Computed values

[DFT-HSE06] Zn5TeSe4 [I-4]: theoretical band gap = 2.24 eV
[r2SCAN+rVV10] arsenopyrite-type FeSbS (remark: the crystal is unstable): energy given off on taking up O2 = 6.36 eV per molecule
[a learned potential, quasi-harmonic to first order, on a structure that the potential relaxed and DFT didn't] CoB (cobalt monoboride) [Pnma]: mean linear thermal expansion at 300 K by a learned potential = 7.6 10⁻⁶/K, mean linear thermal expansion from 300 to 1000 K by a learned potential = 9.4 10⁻⁶/K, mean Grüneisen parameter at 300 K by a learned potential = 1.70, thermal pressure coefficient at 300 K by a learned potential = 6.57 MPa/K, thermal expansion along a at 300 K by a learned potential = 9.4 10⁻⁶/K, thermal expansion along b at 300 K by a learned potential = 3.8 10⁻⁶/K
[diffusion Monte Carlo on cohesion (with LDA's fixed nodes)] Cs2S2 (dicesium disulfide) [Immm]: cohesive energy by diffusion Monte Carlo = 3.04 eV per atom
[RPBE] AgCa [Cmcm], compare: elements: volume in RPBE = 28.77 Å³ per atom, formation energy in RPBE = -0.336 eV per atom [experiment: volume 27.05 Å³/atom (diffraction), formation enthalpy -56 kJ/mol (by solution calorimetry)]
[DFT-r2SCAN] ZnCd2Se2S [Cmc2_1]: theoretical band gap = 1.48 eV
[r2SCAN+U] Ti2V4O9 [P-3c1]: bulk modulus = 209 GPa
[AFQMC on cohesion (with the RPA's size correction)] AlNaP [C2/m]: cohesive energy by AFQMC = 3.29 eV per atom, share of the cohesive energy that comes from correlation = 41 %
[DFT-PBEsol] Y3Ni3Ga8 [Cm]: energy of formation = -0.61 eV per atom
[DFT-HSE06] LiRbCl2 [Cmcm]: theoretical band gap = 6.55 eV
[DFT-r2SCAN] Sn3FeMn2(110) surface [Cmmm]: surface energy = 1.06 J/m²
[DFT-r2SCAN] Nb2Ta4C5 [C2/m]: net moment = 0.00 μB per atom
[DFT-r2SCAN] C15 HfCo2 [Fd-3m]: largest atomic moment = 1.34 μB, magnetisation = 0.58 T, size of the spin polarisation at Fermi level = 8 %, lead of parallel spins over the best other order = 70 meV per magnetic atom
[DFT-r2SCAN] InPd2Ba [Pmmn]: net moment = 0.00 μB per atom
[DFT-r2SCAN] AgTe5(110) surface [Cmcm] (remark: perhaps lowered by a distortion): surface energy = 0.20 J/m²
[HSEsol] NbCaO4 [P-1]: net moment = 0.00 μB per atom